DFT results

Compound  Space group  Case  Theory  Remark  Result  experiment
ordered In₀.₈Ga₀.₂P₀.₆As₀.₄  R3m  -  r²SCAN  -  calculated band gap 0.33 eV  -
ZnNi₂Cu₃ intermetallic  P6/mmm  -  PET-OMat-S (machine-learned potential)  -  mean atomic volume 12.9 Å3/atom  -
CdMnP  P4/nmm  -  MACE-MPA-0 (machine-learned potential)  doubtful: it relaxed to a cell whose proportions differ from the given one's by over 8%  lowest Γ-point phonon frequency excluding acoustic modes (imaginary reported as negative) 79.07 1/cm  -
LN-type zinc metatitanate  -  ε_biax = +3% in the (0001) plane, all other strains zero  GGA-PBEsol  -  lowest Γ-point phonon frequency excluding acoustic modes (imaginary reported as negative) 105.6 1/cm; ε_∞ (isotropic average) 6.072; orientationally averaged refractive index in the long-wavelength limit 2.464; birefringence Δn (n_e − n_o) -0.232  -
titanium molybdenum vanadium carbide (Ti₄MoV₃C₄)  R3m  -  r²SCAN  -  mean atomic volume 12.2 Å3/atom  -
MgZn3Si4As8  P1  -  LDA  doubtful: it includes the strain energy of another functional's geometry  ΔE_mix vs. Pna21 MgSiAs₂ and Pna21 ZnSiAs₂ 7.588 meV/atom  -
VPt₂ intermetallic  Cmcm  -  GGA-PBEsol  -  mean atomic volume 14.2 Å3/atom  VPt2 (Immm): volume = 14.39 Å³/atom (diffraction)
LaAgGa₆ intermetallic  P4/mmm  -  GGA-PBEsol  -  formation enthalpy -0.38 eV/atom  -